Zr2Ga (I4/mcm) by GGA-PBE => atomic volume 20 Å³ per atom [expt.: volume 20.39 Å³/atom (diffraction)]
Re2Al (I4/mmm) by optB86b-vdW => atomic volume 14 Å³ per atom
rhombohedral Bi2Te3 (R-3m) by r²SCANh => modulus of elasticity in shear (isotropic) 12.6 GPa, isotropic Young's modulus 31.3 GPa, isotropic Poisson's ratio 0.242, elastic stiffness constant C11 63.8 GPa, elastic stiffness constant C12 16.7 GPa, elastic stiffness constant C13 10.0 GPa [expt.: shear modulus 18 GPa (polycrystal, 300 K, resonant ultrasound), Young's modulus 32 GPa, C11 68.47 GPa (single crystal, 300 K, sound velocity), C12 21.8 GPa (280 K, ultrasound), C13 27.04 GPa (single crystal, 300 K, sound velocity)]
barium manganese arsenide (BaMn₂As₂) (I4/mmm) by revPBE => atomic volume 23 Å³ per atom
CuAs2O4 (P42/mbc) by AM05 => modulus of elasticity in shear (isotropic) 8.36 GPa, isotropic Young's modulus 20.7 GPa, isotropic Poisson's ratio 0.238, elastic stiffness constant C11 9.0 GPa, elastic stiffness constant C12 6.2 GPa, elastic stiffness constant C13 3.8 GPa
orthorhombic ruthenium sesquisilicide by r²SCAN-L => calculated minimum vertical gap between the valence and conduction bands 0.64 eV [expt.: band gap 1.08 eV (orthorhombic, resistivity vs temperature)]
rock-salt strontium sulfide (Fm3̄m) by revTPSS => cell parameter a 6.041 angstrom [expt.: a = 6.02 Å (298 K)]
mullite-type PbAlO(BO₃) by LDA => formation energy from the elements -2.6 eV atom⁻¹